Compound  Symmetry  Case  Method  Remark  Result  observed
BaLi2As2(100) surface  I4/mmm, #139  thickness t = 13.5 Å  DFT (PBEsol)  -  ionization energy 3.0 eV  -
ordered InP0.4As0.6(100) surface  C2, #5  thickness t = 9.5 Å  hybrid DFT (HSE06)  -  mean distance to the nearest neighbour 2.574 Å; distance between the film's outermost nuclei 8.629 Å; shortest distance between two atoms 2.378 Å  -
TaMoN  P4/nmm  Cr substituting for Mo, 1 in 8  DFT-LDA  doubtful: it includes the strain energy of another functional's geometry  substitution energy 0.1 eV  -
GaNiTlF6  P312, #149  -  hybrid DFT (HSE06)  -  largest spin moment on one atom 1.802 μB  -
Heusler AlCo2Ti  Fm-3m, #225  Co-site Ta (TaCo), with 25% tantalum  LDA (VWN)  -  density of states within about 0.4 eV of the Fermi level 0.940 states/eV per atom; net spin moment of the cell 0.000 μB; largest spin moment on one atom 0.000 μB  -
FeNb2  I4/mmm, #139  -  vdW-DF-C09  -  magnetic moment 0.3 μB per atom  -
Y2NiAl8  P4/mmm  neutral Ni-on-Al antisite (site 3 of 3), 33-atom cell, from the pure elements  MACE-MPA-0 (machine-learned potential)  -  formation energy 0.4 eV  -
InLiF3(010) surface  P-1, #2  thickness t = 9.5 Å  hybrid DFT (HSE06)  doubtful  work function 5.6 eV  -
Zn5MgSSe5  Pm, #6  -  HISS  -  calculated widest gap near the Fermi level 3.076 eV; calculated gap between filled and empty levels 3.076 eV  -
Mn8Ge  I4/mmm  -  hybrid DFT (HSE06)  -  volume 11 Å³ per atom  -
Al3V4  I4/mmm, #139  -  DFT (PBEsol)  without LO-TO splitting  highest zone-center phonon 382 cm⁻¹  -
Pd2ZrSi2  I4/mmm, #139  neutral interstitial N atom (N_i), 25-atom supercell  AM05  -  density of states within about 0.4 eV of the Fermi level 0.452 states/eV per atom  -
Si4C  I41/amd  P substituting for Si (next to 2 C), 1 in 40  GFN1-xTB (tight binding)  -  density of states within about 0.4 eV of the Fermi level 0.133 states/eV per atom  -
Ca3SiO  Imma, #74  Si-site Te (TeSi), 1 out of 6  hybrid DFT (HSE06)  -  calculated widest gap near the Fermi level 0.549 eV; calculated gap between filled and empty levels 0.000 eV  undoped Ca3SiO (Imma): band gap 0.87 eV (powder, diffuse reflectance)
InAlS3  Cmc21  sheet, 3 layers  r²SCAN+D3(BJ)  -  ionization energy 7.1 eV  -
Cr7Se8  C2/m, #12  Se-site Br (BrSe) (site 1 of 3), 1 out of 16  DFT (PBEsol)  -  lattice constant a 11.68 Å; lattice constant b 7.419 Å; lattice constant c 8.317 Å; mean distance from the doped site to its 6 nearest neighbours 2.826 Å; change in volume per atom 0.567 %  -
MoTiHf2N2(010) surface  Amm2, #38  thickness t = 11.2 Å  TM  -  density of states within about 0.2 eV of the Fermi level 0.639 states/eV per atom  -
AlAg7  I4/mmm, #139  -  DFT-LDA  -  density of states within about 0.2 eV of the Fermi level 0.266 states/eV per atom  -
Ba2Sr2SeTe3  Cmmm  -  hybrid DFT (HSE06)  -  formation energy -2.0 eV per atom  -
TaNb2Co9  P4/mmm  neutral Co-on-Ta antisite, 48-atom cell  DFT (PBEsol)  -  mean outward shift of the defect site's first shell of neighbours -0.068 Å; largest shift of a host atom 0.069 Å  -
AlWNbTi(110) surface  F-43m, #216  thickness t = 6.7 Å  DFT (r2SCAN)  -  surface energy 2.3 J/m²  -
ZrTiTa2Si8  Amm2  neutral Ti-on-Si antisite (next to 4 Si, 2 Ta and 2 Ti), 36-atom cell, from the pure elements  DFT (PBEsol)  doubtful: it relaxed to a cell whose proportions differ from the given one's by over 8%  formation energy 0.4 eV  -
Au3Sr  R-3m, #166  -  vdW-DF3-opt1  doubtful: it includes the strain energy of another functional's geometry  formation energy -0.5 eV per atom  -
ordered GaTe0.5S0.5  -  sheet  DFT (PBEsol)  -  ionization energy 5.5 eV  -